Experiment gives WS2 (monolayer, P63/mmc) an optical gap of 2.01 eV (monolayer, 295 K, photoluminescence).
Q: What does HSE06@PBE give for a sheet of 2H-WS2 in P63/mmc (1 layer)?
A: The calculated E_g is 2.42 eV.

Task: estimate the PBE result for Re₂Cr in P-3m1, no. 164.
Answer: calculated E_g 0.00 eV

As measured, bulk InGaZnO4 (R-3m) has a band gap of 3.27 eV (powder, optical gap).
Task: estimate the HSE06 result for a (11-20)-oriented surface of indium gallium zinc oxide in R3m, no. 160 (4.9 Å film).
Answer: calculated E_g 2.66 eV

Task: estimate the r2SCAN result for sodium hexafluorobismuthate in Fm-3m, no. 225 (remark: doubtful).
Answer: calculated E_g 3.63 eV

Q: What does PBEsol give for a (11-20)-oriented surface of CdBe₄S₃Se₂ in R3m, no. 160 (3.6 Å film)?
A: The calculated E_g is 3.21 eV.

Q: What does PBEsol give for Pd3Pt3SiGe2 in Pm?
A: The calculated E_g is 0.00 eV.

Task: estimate the HSE06@PBE result for a (0 0 1)-oriented surface of Ag₄WO₄ in I4/mmm, no. 139 (7.3 Å film).
Answer: calculated E_g 0.71 eV

Task: estimate the PBEsol result for a (10-10)-oriented surface of Li₅Bi in R32, no. 155 (4.5 Å film).
Answer: calculated E_g 0.00 eV